Simulation summary

DFT-r2SCAN gives β-MoSi2 in P6222 (+2.4% biaxial strain in the (10-10) plane, other dimensions held) (remark: without LO-TO splitting) an ω_max(Γ) of 385 cm^-1. As measured, unstrained MoSi2 (I4/mmm) has a highest zone-centre phonon of 440 cm⁻¹ (Raman scattering).

SevenNet-0+D3(BJ) (machine-learned potential) gives ZnIn2ZrN4 in I-4 (on the lattice of ZnSc2ZrN4) (remark: without LO-TO splitting) an ω_max(Γ) of 675 cm^-1.

DFT-PBEsol predicts that the silver tantalum chloride AgTaCl₆ in R3̄, #148 (+1.5% (0001) biaxial strain) (remark: without LO-TO splitting) has an ω_max(Γ) of 372 cm^-1.

r²SCAN+rVV10 gives ordered HfS₀.₅Se₁.₅ in P3̄m1, #164 (remark: without LO-TO splitting) an ω_max(Γ) of 292 cm^-1.

DFT-HSE06 predicts that intermetallic TaGa₂Al₃ in P4̄m2, #115 (remark: without LO-TO splitting) has an ω_max(Γ) of 325 cm^-1.

DFT-r2SCAN predicts that intermetallic Ti₃Mn in Immm, #71 (remark: without LO-TO splitting) has an ω_max(Γ) of 281 cm^-1.

DFT-PBEsol gives WNbCSn in P3̄m1, #164 (remark: without LO-TO splitting) an ω_max(Γ) of 657 cm^-1.

DFT-r2SCAN gives ordered In₀.₂Ga₀.₂Al₀.₆P in R3m, #160 (remark: without LO-TO splitting) an ω_max(Γ) of 470 cm^-1.

DFT (LDA) gives intermetallic LaZn₂Al₂ in I4/mmm, #139 (remark: without LO-TO splitting) an ω_max(Γ) of 272 cm^-1.

rVV10 predicts that ordered In₀.₁₂₅Ga₀.₈₇₅Se₀.₇₅S₀.₂₅ in P3m1, #156 (under 1.5 GPa) (remark: without LO-TO splitting) has an ω_max(Γ) of 312 cm^-1.

DFT-r2SCAN predicts that Ga₂S₂Te in Cc, #9 (under uniaxial strain of +3% in the [100] direction, other dimensions fixed) (remark: without LO-TO splitting) has an ω_max(Γ) of 384 cm^-1.

DFT-HSE06 predicts that Ca6InGaO2 in Fm-3m (at 4 GPa) (remark: without LO-TO splitting) has an ω_max(Γ) of 361 cm^-1.

r²SCAN+D3(BJ) predicts that Hf₃Se₄Te₂ in C2/m, #12 (ε_biax = -4.5% in the (100) plane, all other strains zero) (remark: without LO-TO splitting) has an ω_max(Γ) of 229 cm^-1.

DFT-PBEsol predicts that Ti₂Ta₃CN₄ in P3m1, #156 (remark: without LO-TO splitting) has an ω_max(Γ) of 675 cm^-1.

DFT-PBEsol predicts that intermetallic Mg₂Ir₃Zn₃ in Amm2, #38 (remark: without LO-TO splitting) has an ω_max(Γ) of 355 cm^-1.

DFT-r2SCAN gives intermetallic Sc₆NiRu₂Ir₃ in C2/m, #12 (uniaxial strain ∥ [010]: +2%) (remark: without LO-TO splitting) an ω_max(Γ) of 286 cm^-1.

PET-OMat-S (machine-learned potential) gives intermetallic ZrTiZn in I4mm, #107 (remark: without LO-TO splitting) an ω_max(Γ) of 242 cm^-1.

DFT-r2SCAN predicts that Pb3FeNb2O9 in P-3m1 (on the lattice of Ba3FeNb2O9) (remark: doubtful: a control may not isolate what it is meant to, or may not be quite as described; without LO-TO splitting) has an ω_max(Γ) of 743 cm^-1.

DFT-PBEsol predicts that scheelite-type VScO₄ (+0.75% (001) biaxial strain) (remark: without LO-TO splitting) has an ω_max(Γ) of 815 cm^-1. Experimentally, unstrained VScO4 (I41/a) has a highest zone-centre phonon of 826.1 cm⁻¹ (powder, Raman).

rVV10 predicts that ZnAsS₃ in C2/m, #12 (remark: without LO-TO splitting) has an ω_max(Γ) of 384 cm^-1.

DFT-PBEsol predicts that BaSrCrTaO6 in F-43m (remark: not the ground state; without LO-TO splitting) has an ω_max(Γ) of 810 cm^-1.

PET-OMat-S (machine-learned potential) gives β-Mo₂HfO₈ in C2/c, #15 (uniaxial strain ∥ [100]: -3%) (remark: without LO-TO splitting) an ω_max(Γ) of 958 cm^-1.

r²SCAN+D3(BJ) gives ZnSrAsI in R3̄m, #166 (in the CaZnAsI lattice) (remark: without LO-TO splitting) an ω_max(Γ) of 221 cm^-1.

DFT-PBEsol predicts that Cd3ZnSeTe3 in R3m (-1.5% biaxial strain in the (10-10) plane) (remark: without LO-TO splitting) has an ω_max(Γ) of 217 cm^-1.

DFT-r2SCAN gives Rb₂SeBr₄ in I4/mmm, #139 (ε_biax = +2% in the (110) plane, all other strains zero) (remark: without LO-TO splitting) an ω_max(Γ) of 166 cm^-1.

DFT-r2SCAN gives the calcium lanthanum tantalum oxide Ca₂LaTaO₆ in C2/m, #12 (remark: without LO-TO splitting) an ω_max(Γ) of 774 cm^-1.

DFT-r2SCAN predicts that the cesium silver thallium chloride CsAg₂TlCl₄ in P2/m, #10 (remark: without LO-TO splitting) has an ω_max(Γ) of 197 cm^-1.

DFT-HSE06 predicts that Mg₃PBr₃ in Pm3̄m, #221 (remark: without LO-TO splitting) has an ω_max(Γ) of 248 cm^-1.

PET-OMat-S (machine-learned potential) predicts that K6H4IBr in C2/m (remark: without LO-TO splitting) has an ω_max(Γ) of 671 cm^-1.

HSE06+D3 gives SiSSe in C2/m (-1.5% biaxial strain in the (001) plane) (remark: without LO-TO splitting) an ω_max(Γ) of 597 cm^-1.

LDA+U predicts that BeZn2Te3 in P3m1 (remark: without LO-TO splitting) has an ω_max(Γ) of 476 cm^-1.

DFT-HSE06 predicts that In₂CdTe₂Se₂ in C2, #5 (remark: without LO-TO splitting) has an ω_max(Γ) of 201 cm^-1.